Computed values

Task: estimate the r²SCAN result for MnCuH2 [P4/mmm, tetragonal].
Answer: largest atomic magnetic moment 3.52 μB, magnetic polarization J 0.00 T, absolute DOS spin polarization at E_F 0.0 % and E(lowest non-FM order) − E(FM) -85.1 meV per magnetic atom

Task: estimate the r2SCAN+rVV10 result for CuMnF4 [P-1, triclinic].
Answer: largest atomic magnetic moment 4.08 μB, magnetic polarization J 0.00 T and E(lowest non-FM order) − E(FM) -35 meV per magnetic atom

Q: What does r²SCAN give for U3ON2 [C2/m, monoclinic]?
A: The largest atomic magnetic moment is 1.67 μB, the magnetic polarization J is 0.00 T, the absolute DOS spin polarization at E_F is 0.0 % and the E(lowest non-FM order) − E(FM) is -21 meV per magnetic atom.

Task: estimate the r2SCAN+rVV10 result for Na2CoSe2 [Ibam, orthorhombic].
Answer: largest atomic magnetic moment 2.21 μB, magnetic polarization J 0.00 T and E(lowest non-FM order) − E(FM) -126 meV per magnetic atom

Q: What does r²SCAN give for AgAs2O6 [C2/m, monoclinic]?
A: The largest atomic magnetic moment is 0.46 μB, the magnetic polarization J is 0.00 T and the E(lowest non-FM order) − E(FM) is -52 meV per magnetic atom.

Q: What does GGA-PBE give for Rb4EuSi2Se6 [C2, monoclinic]?
A: The largest atomic magnetic moment is 6.87 μB, the magnetic polarization J is 0.19 T and the E(lowest non-FM order) − E(FM) is 0.0 meV per magnetic atom.

Q: What does r²SCAN give for brownmillerite Sr2MnGaO5?
A: The largest atomic magnetic moment is 3.14 μB, the magnetic polarization J is 0.00 T and the E(lowest non-FM order) − E(FM) is -54 meV per magnetic atom.
In the lab, Sr2MnGaO5 (Ima2) shows an ordered moment of 3.16 μB (for Mn, neutron powder diffraction).

Q: What does r²SCAN give for ScCo4Zn [F-43m, cubic]?
A: The largest atomic magnetic moment is 1.76 μB, the magnetic polarization J is 0.89 T, the absolute DOS spin polarization at E_F is 55 % and the E(lowest non-FM order) − E(FM) is 80.3 meV per magnetic atom.

Q: What does r²SCAN give for U2Ru2Sn [P4/mbm]?
A: The largest atomic magnetic moment is 1.64 μB, the magnetic polarization J is 0.38 T, the absolute DOS spin polarization at E_F is 48 % and the E(lowest non-FM order) − E(FM) is 21 meV per magnetic atom.

Task: estimate the r2SCAN+U result for Sr2Fe2O5 [Cmmm, orthorhombic].
Answer: largest atomic magnetic moment 3.73 μB, magnetic polarization J 0.00 T and E(lowest non-FM order) − E(FM) -316 meV per magnetic atom
In experiments on Sr2Fe2O5 (Pnma), the ordered moment is 4.5 μB (for Fe, 77 K).

Task: estimate the r²SCAN result for CsNp2O7 [P4/nmm, tetragonal] (remark: the magnetic order is undecided).
Answer: largest atomic magnetic moment 0.88 μB and magnetic polarization J 0.06 T

Q: What does r2SCAN+U give for Li3MnBr2Cl3 [Pm] (remark: the magnetic order is undecided)?
A: The largest atomic magnetic moment is 4.60 μB, the magnetic polarization J is 0.28 T and the E(lowest non-FM order) − E(FM) is 0.0 meV per magnetic atom.

Q: What does r2SCAN+U give for Ni2Mn3O8 [P63mc, hexagonal] (remark: the magnetic order is undecided)?
A: The largest atomic magnetic moment is 2.58 μB, the magnetic polarization J is 0.00 T and the E(lowest non-FM order) − E(FM) is -31 meV per magnetic atom.

Task: estimate the r2SCAN+U result for Cr2UO6 [P-31m].
Answer: largest atomic magnetic moment 2.36 μB, magnetic polarization J 0.00 T and E(lowest non-FM order) − E(FM) -39 meV per magnetic atom

Q: What does r2SCAN+U give for MnTi2GeO6 [R3, rhombohedral]?
A: The largest atomic magnetic moment is 4.20 μB, the magnetic polarization J is 0.00 T and the E(lowest non-FM order) − E(FM) is -1 meV per magnetic atom.

Task: estimate the r²SCAN result for CoSO4·H2O [C2/c, monoclinic].
Answer: largest atomic magnetic moment 2.59 μB, magnetic polarization J 0.00 T and E(lowest non-FM order) − E(FM) -10 meV per magnetic atom